Calculated properties

r2SCAN predicts that rock-salt LaS [#225] (under an applied pressure of 1.5 GPa) has an intrinsic resistivity at 300 K of 16.9 μΩ-cm. Measurements on LaS (Fm-3m) at ambient pressure find a resistivity of 25 μΩ cm (295 K).
r2SCAN predicts that TaRu<sub>2</sub>Al [#123] has an intrinsic resistivity at 300 K of 9.8 μΩ-cm.
r2SCAN predicts that WC-type MoP (uniaxial strain ∥ [0001]: +0.8%) has an intrinsic resistivity at 300 K of 11.3 μΩ-cm.
PBEsol predicts that famatinite Cu<sub>3</sub>SbS<sub>4</sub> (shear strain of +1.5% between the [110] and [001] directions) (remark: doubtful) has an intrinsic resistivity at 300 K of 78.7 μΩ-cm.
PBEsol predicts that hcp Sc [#194] (uniaxial strain ∥ [0001]: -4.5%) has an intrinsic resistivity at 300 K of 33.6 μΩ-cm. In experiments on unstrained Sc (hcp, P63/mmc), the resistivity is 61 μΩ cm.
PBEsol predicts that B1 LaTe (under an applied pressure of 1.5 GPa) has an intrinsic resistivity at 300 K of 22.3 μΩ-cm. In the lab, LaTe (NaCl type, Fm-3m) at ambient pressure shows a resistivity of 50 μΩ cm.
r2SCAN predicts that ZrVB<sub>2</sub> [#123] has an intrinsic resistivity at 300 K of 11.0 μΩ-cm.
r2SCAN predicts that hcp Mg [#194] has an intrinsic resistivity at 300 K of 4.1 μΩ-cm. In experiments on Mg (P63/mmc), the resistivity is 4.5 μΩ cm (HCP, 298 K).
PBEsol predicts that Y<sub>2</sub>C [#166] has an intrinsic resistivity at 300 K of 49.6 μΩ-cm. In the lab, it shows a resistivity of 446 μΩ cm (293 K).
PBEsol predicts that RuCu [#187] has an intrinsic resistivity at 300 K of 14.3 μΩ-cm.
PBEsol predicts that L12 Ag<sub>3</sub>Au [#221] (in the Ag<sub>3</sub>In lattice) has an intrinsic resistivity at 300 K of 3.0 μΩ-cm.
r2SCAN predicts that HfNbN<sub>2</sub> [#187] has an intrinsic resistivity at 300 K of 34.8 μΩ-cm.
r2SCAN gives rutile RuO<sub>2</sub> (ε<sub>biax</sub> = -1.5% in the (001) plane) an intrinsic resistivity at 300 K of 28.1 μΩ-cm. Experiment gives unstrained RuO2 (rutile, P42/mnm) a resistivity of 35.2 μΩ cm (300 K).
PBEsol predicts that TiIrAl [I4mm] has an intrinsic resistivity at 300 K of 46.5 μΩ-cm.
PBEsol gives rock-salt TaC [Fm-3m] (at 8 GPa) an intrinsic resistivity at 300 K of 13.3 μΩ-cm. Measurements on TaC (fcc, Fm-3m) at ambient pressure find a resistivity of 30 μΩ cm (293 K).
PBEsol gives breithauptite (NiSb) an intrinsic resistivity at 300 K of 8.9 μΩ-cm.
PBEsol gives AgCuAl [#156] an intrinsic resistivity at 300 K of 6.7 μΩ-cm.
PBEsol predicts that NiAs-type ScTe has an intrinsic resistivity at 300 K of 48.0 μΩ-cm.
r2SCAN gives Ta2WRu [P4/mmm] an intrinsic resistivity at 300 K of 11.5 μΩ-cm.
PBEsol predicts that δ-Al<sub>3</sub>Ni<sub>2</sub> (under an applied pressure of 4 GPa) has an intrinsic resistivity at 300 K of 4.8 μΩ-cm.
PBEsol predicts that Ti<sub>2</sub>AlC MAX phase (in the Ti<sub>2</sub>GaC lattice) has an intrinsic resistivity at 300 K of 10.5 μΩ-cm. In experiments on unstrained Ti2AlC (211 MAX phase, P63/mmc), the resistivity is 36 μΩ cm (300 K).
PBEsol predicts that IrPt [P-6m2] (remark: doubtful) has an intrinsic resistivity at 300 K of 18.2 μΩ-cm.
PBEsol gives HfRu [Pm-3m] (on the lattice of TiRu) an intrinsic resistivity at 300 K of 3.5 μΩ-cm.
PBEsol gives CuIr [#164] an intrinsic resistivity at 300 K of 11.1 μΩ-cm.
PBEsol predicts that rhombohedral TaZrGe2 [#166] has an intrinsic resistivity at 300 K of 46.0 μΩ-cm.
PBEsol predicts that hcp Hf [P63/mmc] (at 4 GPa) has an intrinsic resistivity at 300 K of 28.7 μΩ-cm. Experimentally, Hf (hcp, P63/mmc) at ambient pressure has a resistivity of 30.6 μΩ cm.
PBEsol predicts that WP [#187] has an intrinsic resistivity at 300 K of 9.7 μΩ-cm. Experiment gives WP (orthorhombic MnP-type (B31), Pnma) a resistivity of 40 μΩ cm (single crystal, 295 K, four-probe resistivity).
PBEsol gives ordered Ti<sub>0.5</sub>Zr<sub>0.5</sub>C [#141] an intrinsic resistivity at 300 K of 20.0 μΩ-cm.
PBEsol gives ordered Hf<sub>0.5</sub>Ti<sub>0.5</sub>B [#123] an intrinsic resistivity at 300 K of 10.4 μΩ-cm.
PBEsol gives CaPt<sub>5</sub> [#191] (remark: doubtful) an intrinsic resistivity at 300 K of 16.2 μΩ-cm.
PBEsol gives NiAs-type SnCu [P63/mmc] (at 2 GPa) an intrinsic resistivity at 300 K of 5.2 μΩ-cm.
PBEsol predicts that AuIn<sub>2</sub> [#225] (ε<sub>biax</sub> = -3% in the (001) plane) (remark: doubtful) has an intrinsic resistivity at 300 K of 6.9 μΩ-cm. When unstrained AuIn2 (Fm-3m) is measured, the resistivity is 6.3 μΩ cm (273 K).